DFT results

r2SCAN+rVV10 predicts that Mg4Ag3Al (P4/mmm, No. 123) has a calculated band-gap energy of 0.00 eV.
PBEsol gives the (110) surface of ZrPbO4 (I41/a) (7.4 Å film) a calculated band-gap energy of 0.82 eV.
SCAN gives CoNi5Ga2 (I4/mmm, No. 139) a calculated band-gap energy of 0.00 eV.
rev-vdW-DF2 predicts that OsHBr4Cl2 (P-1) has a calculated band-gap energy of 0.00 eV.
HISS gives a (11-20)-oriented surface of CsScMnBr6 (P312, No. 149) (6.8 Å film) a calculated band-gap energy of 5.07 eV.
In experiments on bulk Si (4-layer polytype, P63/mmc), the band gap is 1.2 eV (optical transmission). HSE06 gives a (10-11)-oriented surface of hexagonal diamond Si (13.2 Å film, hydrogen-capped) a calculated band-gap energy of 1.29 eV.
HSE06 predicts that GeSiC (I4_1md, No. 109) has a calculated band-gap energy of 0.00 eV.
Measurements on bulk Bi2Se2Te (alloy, R-3m) find a band gap of 0.25 eV (ARPES at 10-80 K). HISS predicts that an atomically thin sheet of Bi2Se2Te (R3m, No. 160) (2 layers) has a calculated band-gap energy of 0.99 eV.
HSE03 predicts that a (100)-oriented surface of SrRuRhP2 (I-4m2, No. 119) (7.9 Å film) has a calculated band-gap energy of 0.00 eV.
LDA gives a (010)-oriented surface of TiNiAl6 (C2/m, No. 12) (9.8 Å film) a calculated band-gap energy of 0.00 eV.
PBEsol gives K2Hf2BrCl5 (Amm2, No. 38) a calculated band-gap energy of 0.00 eV.
In experiments on Sb (amorphous), the band gap is 0.1 eV. HSEsol predicts that gray antimony (Sb) has a calculated band-gap energy of 0.00 eV.
HSE06 gives a (11-20)-oriented slab of RbMgCrBr6 (about 10 Å thick, with I for the outermost Br) a calculated band-gap energy of 1.80 eV.
HSE06 gives Mn3B2 (P4/mbm) a calculated band-gap energy of 0.00 eV.
PBEsol+DMFT predicts that V2MnBr6 (C2/m, No. 12) (remark: not the ground state) has a calculated band-gap energy of 2.82 eV.
HISS predicts that YScInN3 (Pmmn, No. 59) has a calculated band-gap energy of 2.81 eV.